First-principles data

Compound, Space group, Case, observed, Theory, Cell volume per atom [Å³ per atom]
Ga4As2BiP, I-4, -0.8% biaxial strain in the (110) plane, -, HSE12s, 24
AlB4P3As2, R3m, external pressure of 6 GPa, -, GGA-PBEsol, 13
Rb2LiAgThO4, Cm, -, -, HSE06, 18
Lu2Si2O7, C2/m, -, "volume = 12.51 Å³/atom (293 K, diffraction)", LDA, 12
rock-salt MgSe, -, -, -, PET-OMAD-S (machine-learned potential), 20
Rb3LuCl6 (rubidium lutetium chloride), R-3, -, -, PET-OMat-S+D3(BJ) (machine-learned potential), 34
Cu2CdGeSSe3, Cm, external pressure of 1 GPa, -, PET-MAD-S 1.6 (machine-learned potential), 22
intermetallic Sc3RuAg2, P4/mmm, under uniaxial strain of +2% in the [001] direction, -, LAK, 20
AcLuS3, Cmcm, -, -, PET-MAD-S 1.6 (machine-learned potential), 25
Ti3O, R-3c, -, Ti3O (P-31c): volume = 13.72 Å³/atom (diffraction), r²SCAN, 14
VW2MoSi8 (vanadium tungsten molybdenum silicide), Cmmm, -, -, GGA-PBEsol, 13
intermetallic Mg2AgAu4, I4/mmm, -, -, PET-OMat-S (machine-learned potential), 19
Hg4SSe3, P-43m, -, -, PET-OMAD-S (machine-learned potential), 28
Ir2ZnAl, P4/mmm, -, -, rev-vdW-DF2, 14
CdSn3Te4 (cadmium tin telluride), P4/mmm, -, -, AM05, 30
In2TeS, Pmn2_1, under uniaxial strain of +1% in the [001] direction, -, PET-OMat-S (machine-learned potential), 31